First-principles data

- orthorhombic InGaAlBSb4 [P222]: DFT-r2SCAN calculated electronic band gap 0.00 eV
- rhombohedral strontium hafnium oxide (SrHfO3) [R-3]: DD-RSH-CAM calculated electronic band gap 7.76 eV; vs expt.: SrHfO3 (cubic perovskite, Pm-3m): band gap 6.1 eV
- rhombohedral Nb2Zr2C3 [R3m]: r²SCAN+rVV10+SOC calculated electronic band gap 0.00 eV
- tetragonal BaPdInZn2 [I4mm], on the lattice of BaPdInSn2: DFT-HSE06 calculated electronic band gap 0.00 eV
- tetragonal MgZnTe2 [I-42d], +0.5% biaxial strain in the (110) plane: DFT-r2SCAN calculated electronic band gap 2.36 eV
- hexagonal diamond elemental silicon, -1% uniaxial strain along [0001]: GFN1-xTB (tight binding) calculated electronic band gap 0.43 eV; vs expt.: unstrained Si (4-layer polytype, P63/mmc): band gap 1.2 eV (optical transmission)
- tetragonal Y3Si2N3O4 [I-4m2], on the lattice of La3Si2N3O4: DFT-PBEsol calculated electronic band gap 1.34 eV
- rhombohedral Al5AsSb4 [R3m], +0.75% shear strain between [0001] and [11-20]: DFT-PBEsol calculated electronic band gap 0.41 eV
- hexagonal VNb5N6 [P-62m]: DFT-PBEsol calculated electronic band gap 0.00 eV
- tetragonal Ca2SnSiAs4 [I-4]: DFT-HSE06 calculated electronic band gap 1.69 eV
- tetragonal ReAlGe [P4/nmm], on the lattice of ReAlSi: WC (remark: doubtful: the gap is so narrow that the bands may be crossed or inverted) calculated electronic band gap 0.13 eV
- rhombohedral RaSnF6 [R-3], at 6 GPa: DFT-HSE06 calculated electronic band gap 7.81 eV
- Co3Si [Pm-3m], -0.75% biaxial strain in the (111) plane: LDA (VWN) calculated electronic band gap 0.00 eV; vs expt.: unstrained Co3Si (phase not stated): band gap 0 eV (metallic, no gap)
- AgCu2I4 [P-42m], +1.2% biaxial strain in the (001) plane: DFT-HSE06 calculated electronic band gap 0.00 eV
- trigonal GeBi4Te7 [P-3m1], -1.6% uniaxial strain along [11-20]: DFT-HSE06 calculated electronic band gap 0.96 eV; vs expt.: unstrained GeBi4Te7 (P-3m1): band gap 0.22 eV (0 K)
- trigonal WTi5N3 [P3m1], on the lattice of WMo5N3: DFT-r2SCAN calculated electronic band gap 0.00 eV
- orthorhombic SnGeO4 [Pmmm], +4.5% uniaxial strain along [100], other dimensions held: DFT-r2SCAN calculated electronic band gap 0.90 eV
- orthorhombic BaTiMnP2O [Pmmm], on the lattice of BaTiMnAs2O: DFT-PBEsol calculated electronic band gap 0.00 eV
- monoclinic InSb3STe5 [Cm]: HISS+SOC calculated electronic band gap 0.59 eV
- BN [F-43m], -1.5% uniaxial strain along [111], other dimensions held: PBE0-1/3 calculated electronic band gap 7.22 eV; vs expt.: unstrained BN (cubic, F-43m): band gap 6.36 eV
- LuSi2TaO8 [I-4m2], on the lattice of LaSi2TaO8: LAK calculated electronic band gap 3.61 eV
- tetragonal K4GaBr5 [I4], +3% biaxial strain in the (001) plane: rSCAN calculated electronic band gap 3.94 eV
- orthorhombic titanium orthosilicate (TiSiO4) [Pnc2]: DFT-HSE06 calculated electronic band gap 3.95 eV
- rhombohedral Cd2Zn3Se5 [R3m]: r²SCANh calculated electronic band gap 1.80 eV